Formula  Symmetry  Functional  Mean atomic volume [Å³ per atom]  lab value
ordered PbZr₀.₇₅Ti₀.₂₅O₃  R3m, No. 160  HSE06  14  -
SnGe2Te3  Cm  r2SCAN+rVV10  29  -
ScZr2C3  Immm  r²SCAN  13  -
Cd2ZnI6  P21/c  r²SCAN  39  -
Ir2WO6  P321  r2SCAN+U  11  -
NiMg₄Ge  Cmce, No. 64  r²SCAN  19  -
orthorhombic PdS2  Pbca  rev-vdW-DF2  19  volume 18.99 Å³/atom (diffraction)
Bi₃La₃O₁₁  Pn3̄, No. 201  r²SCAN  15  -
Pb8NiSi6O21  R-3c  r²SCAN  15  -
YBiB₁₅C₁₁N₁₅H₂₆Te₃  P1, No. 1  r2SCAN+rVV10  10  -
Bi₆Ba₅  Fdd2, No. 43  r2SCAN+rVV10  43  -
W₁₄Al₂La₈O₅₁  P3̄, No. 147  r²SCAN  13  -